Computed values

According to GLLB-SC, the (11$\bar{2}$0) facet of wurtzite zinc telluride (8.6 Å thin film) has a theoretical lowest direct band-gap energy E$_{dir}$ of 3.478 eV. Experiment gives ZnTe (P63mc) an optical gap of 3.13 eV (nanostructure, 1.5 nm, (11-20) face, UV-Vis absorption).
At the DFT-r2SCAN level, the (001) facet of Cd$_2$P$_3$I (C2/c, no. 15) (3.7 Å thin film) shows a theoretical lowest direct band-gap energy E$_{dir}$ of 1.654 eV. Measurements on bulk Cd2P3I (Cc) find a band gap of 1.83 eV.
According to r2SCAN+D3(BJ)-ATM, a two-dimensional crystal of ScSbTe$_3$ (P2/m, no. 10) (3 layers thick) has a theoretical lowest direct band-gap energy E$_{dir}$ of 0.926 eV.
At the DFT-PBE level, the (100) facet of CdZn$_2$S$_2$Se (Imm2, no. 44) (8.0 Å thin film) shows a theoretical lowest direct band-gap energy E$_{dir}$ of 1.838 eV.
According to DFT (LDA), beta-Ga2Se3 (Cc) has a theoretical lowest direct band-gap energy E$_{dir}$ of 0.816 eV. Experiment gives it a band gap of 1.98 eV (β, 300 K, electrical).
According to HSE06@PBE, a sheet of Cd3Br4Cl2 (P-1) (1 layer) has a theoretical lowest direct band-gap energy E$_{dir}$ of 4.663 eV.
At the rev-vdW-DF2 level, a sheet of SnPtSSe3 (C2/m) (2 layers) shows a theoretical lowest direct band-gap energy E$_{dir}$ of 0.910 eV.
According to DFT-HSE06, the (11-20) surface of Al3PAs2 (P3m1) (8.0 Å film) has a theoretical lowest direct band-gap energy E$_{dir}$ of 2.124 eV.
At the HSE06@PBE level, the (100) facet of GaAl$_2$As$_3$ (I$\bar{4}$m2, no. 119) (4.1 Å thin film) shows a theoretical lowest direct band-gap energy E$_{dir}$ of 2.492 eV.
At the SCAN level, CsLiBr$_2$ (P4/nmm, no. 129) shows a theoretical lowest direct band-gap energy E$_{dir}$ of 5.052 eV.
At the GLLB-SC level, a two-dimensional crystal of Hf$_3$ZrS$_8$ (P2/m, no. 10) (thickness 1 layer) shows a theoretical lowest direct band-gap energy E$_{dir}$ of 2.289 eV.
At the HSE06@PBE level, the (11$\bar{2}$0) facet of GaBN$_2$ (P3m1, no. 156) (4.3 Å thin film) shows a theoretical lowest direct band-gap energy E$_{dir}$ of 2.768 eV.
At the DFT (LDA) level, the (001) facet of rock-salt lead(II) selenide (15.5 Å thin film) shows a theoretical lowest direct band-gap energy E$_{dir}$ of 0.473 eV. When bulk PbSe (rocksalt, Fm-3m) is measured, the smallest direct gap is 0.29 eV (300 K, direct).
According to WC, the (11-20) surface of NbVN2 (P3m1) (6.1 Å film) (remark: doubtful: the gap is so narrow that the bands may be crossed or inverted) has a theoretical lowest direct band-gap energy E$_{dir}$ of 0.145 eV.
At the PW91 level, the (010) facet of In$_3$PAsSb (Imm2, no. 44) (4.4 Å thin film) shows a theoretical lowest direct band-gap energy E$_{dir}$ of 1.002 eV.
According to PBE0@PBE, the (110) facet of antifluorite rubidium selenide (Fm$\bar{3}$m, no. 225) (5.7 Å thin film) has a theoretical lowest direct band-gap energy E$_{dir}$ of 3.116 eV.